crystal  space group  system  experimental value  theory  result
ZnIn₂SnO₆  R3  -  -  r2SCAN  κ_ph,a (300 K, r2SCAN BTE) 7.03 W/(m K); κ_ph(300 K) parallel to b from the Peierls–Boltzmann equation at the r²SCAN level 7.03 W/(m K); κ_L along c at 300 K (r2SCAN-BTE) 6.70 W/(m K); phonon mean-free-path at a normalised accumulated thermal conductivity of 0.5 at 300 K (Peierls–Boltzmann equation, r²SCAN) 57.3 nm; direction-averaged phonon thermal conductivity of the isotopically pure crystal at 300 K from the Boltzmann transport equation with r2SCAN 6.97 W/(m K); τ_4ph⁻¹/τ_tot⁻¹ for heat-carrying modes (r2SCAN-BTE, T = 300 K) 9.0 %
Ti2VPd  Fm-3m  -  -  r2SCAN  net magnetization 0.30 μB per atom
(001) Ta₅W₄ surface  I4/mmm  -  -  r2SCAN  E_surf 2.93 J m-2
Ag₂BeSnS₄  I-4  -  -  r2SCAN  density 4.61 g/cm^3; E_hull (compound itself excluded from the hull) 1 meV atom⁻¹
MgZn₄O₅  P3m1  -  -  DD-r2SCANH with spin-orbit coupling  lowest direct band-to-band transition energy minus band gap in DD-r2SCANH 0.00 eV
SrCu2O2  I41/amd  -  -  phonons at Γ and the response to a field (r2SCAN+U)  static dielectric constant ε_s (AMSET input) 12.6; effective polar optical phonon energy 31 meV
Ca2CoTaO6  P21/m  -  -  r2SCAN  net magnetization 0.00 μB per atom
chalcopyrite silver gallium diselenide  -  temperature: 600, bands: hse06, carriers: holes, doping: 19  -  phonons at Γ and the response to a field (r2SCAN)  static dielectric constant ε_s (AMSET input) 10.6; effective polar optical phonon energy 25 meV
TbOsB2  Pnma  -  -  r2SCAN  r2SCAN superconducting gap anisotropy on the Fermi surface 48 %; ξ_clean 51.9 nm; r2SCAN London penetration depth λ_L in the clean limit 132 nm; r2SCAN product λ⟨ω²⟩ of EPC constant and mean square phonon frequency 869 meV²; ω_log (r2SCAN) 23.2 meV
trihafnium tetranitride  Cmcm  -  Hf3N4 (I-43d): volume = 10.75 Å³/atom (diffraction)  r2SCAN  average volume per atom 11.9 Å³ per atom
zinc tungsten oxide  P2/c  temperature: 900, bands: hse06, doping: 19  -  Boltzmann transport with scattering in proportion to the density of states (r2SCAN's bands fitted to HSE06's, with spin-orbit coupling)  Seebeck coefficient at 900 K and an electron concentration of 10¹⁹ cm⁻³ (scattering rate proportional to the DOS) -441 uV/K; Seebeck coefficient α at n_h = 10¹⁹ cm⁻³ and T = 900 K with relaxation time τ ∝ 1/DOS 621 uV/K
BaCaGe  Pnma  -  -  HSE06  heat of formation -0.65 eV/atom
Mo₃B₂  P4/mbm  -  -  r2SCAN  r2SCAN electron-phonon resistivity at 300 K in the lowest-resistivity direction 19.27 μΩ·cm
LiNi₄O₅  I4/m  -  -  r2SCAN  heat of formation -1.30 eV/atom
GaCrTeO₆  P4₂nm  -  -  r2SCAN+U  density 6.12 g/cm^3; E_hull (compound itself excluded from the hull) 0 meV atom⁻¹
Tm₃S₄  Cmmm  -  -  r2SCAN+rVV10  bulk elastic modulus 78 GPa
Au  Pm-3n  -  Au (fc cubic, Fm-3m): density = 19.3 g/cm³ (293 K); Au (fcc, Fm-3m): cohesive energy = 3.81 eV per atom  r2SCAN  density 17.99 g/cm^3; E_hull (compound itself excluded from the hull) 125 meV atom⁻¹; cohesive energy per atom 3.27 eV/atom; electronic density of states at the Fermi level N(E_F) 0.26 per eV per atom
Mg2HgZnS4  Pmn21  -  -  r2SCAN  shear modulus 22 GPa; Young's modulus 59 GPa
Mg₂CdZn₂Te₅  I-4m2  -  -  Boltzmann equation in r2SCAN+rVV10  off-diagonal share of the lattice thermal conductivity at 300 K from r2SCAN Boltzmann transport 2.10 %; lattice thermal conductivity anisotropy ratio κ_max/κ_min at 300 K (BTE, r2SCAN) 1.71; worst-direction phonon thermal conductivity k_ph at 300 K (Boltzmann transport, r2SCAN) 3.79 W/(m K); r2SCAN BTE mode-averaged phonon linewidth normalized by frequency at 300 K 1.22 %; average κ_L at 300 K (BTE, r2SCAN) 5.57 W/(m K)
TiW4  C2/m  (100) surface  -  r2SCAN  E_surf 3.24 J m-2
Ge₂Te₃  C2/m  -  -  HSE06  theoretical E_g 0.76 eV
CdAuO2  P-1  -  -  r2SCAN  κ_ph,a (300 K, r2SCAN BTE) 7.79 W/(m K); κ_ph(300 K) parallel to b from the Peierls–Boltzmann equation at the r²SCAN level 9.31 W/(m K); κ_L along c at 300 K (r2SCAN-BTE) 7.33 W/(m K); phonon mean-free-path at a normalised accumulated thermal conductivity of 0.5 at 300 K (Peierls–Boltzmann equation, r²SCAN) 44.8 nm; direction-averaged phonon thermal conductivity of the isotopically pure crystal at 300 K from the Boltzmann transport equation with r2SCAN 8.28 W/(m K); τ_4ph⁻¹/τ_tot⁻¹ for heat-carrying modes (r2SCAN-BTE, T = 300 K) 9.8 %
GeSeS  P2₁/c  -  -  r2SCAN+D4  heat of formation -0.34 eV/atom
Li₂ZnSnTe₄  I-42m  temperature: 300, mass of: Sn, mass: 28.1  -  Boltzmann equation in r2SCAN, with Sn's mass set to 28.1  coherence fraction κ_C/(κ_P + κ_C) at 300 K from r2SCAN BTE calculations with one element's mass modified 1.43 %; relative weight of four-phonon processes in the scattering of heat-conducting phonons at 300 K after changing the mass of one atomic species (r2SCAN Boltzmann transport) 19.0 %; phonon mean free path at 50% cumulative lattice thermal conductivity at 300 K (BTE, r2SCAN, one element's mass changed) 55.1 nm; κ_ph,a (300 K, r2SCAN BTE, modified mass for one atomic species) 6.92 W/(m K); b-axis lattice thermal conductivity at 300 K (BTE, r2SCAN) with the atomic mass of one element changed 6.92 W/(m K); c-axis lattice thermal conductivity at 300 K from the Boltzmann transport equation in r2SCAN with the atomic mass of one element altered 3.21 W/(m K)